First-principles data

formula & space group & experiment & theory & result \\
\hline
AuCu3-type YbIn3 & - & a = 4.616 Å (diffraction) & r²SCANh & lattice constant a 4.616 Å \\
Bi7O5F11 & C2 & a = 13.524, b = 5.529, c = 9.189 Å (293 K, powder X-ray diffraction, on the paper's own axes) & r²SCAN+D3 & lattice constant a 13.485 Å; lattice constant b 5.493 Å; lattice constant c 9.146 Å; cell angle β 95.68 degrees \\
ErPdSb & F-43m, cubic & a = 6.472 Å (single crystal, single-crystal X-ray diffraction) & r²SCAN+D3 & lattice constant a 6.482 Å \\
C14 ScFe2 & - & a = 4.953, c = 8.093 Å (C14 MgZn2 type, polycrystal, X-ray diffraction) & DFT-HSE06 & lattice constant a 5.139 Å; lattice constant c 8.268 Å \\
orthorhombic praseodymium scandium oxide & - & a = 5.78, b = 8.025, c = 5.608 Å (diffraction, on the paper's own axes) & DFT (LDA) & lattice constant a 5.734 Å; lattice constant b 7.925 Å; lattice constant c 5.538 Å \\
beta-NaFeO2-type lithium gallium diselenide & - & a = 6.832, b = 8.237, c = 6.535 Å (diffraction, on the paper's own axes) & DFT (LDA) & lattice constant a 6.762 Å; lattice constant b 8.102 Å; lattice constant c 6.469 Å \\
LuAg2 & I4/mmm, tetragonal & a = 3.628, c = 9.113 Å (MoSi2 type) & revPBE+D3 & lattice constant a 3.589 Å; lattice constant c 9.052 Å \\
c-trizirconium tetranitride & I-43d, cubic & a = 6.74 Å (cubic (c-Zr3N4)) & revPBE & lattice constant a 6.819 Å \\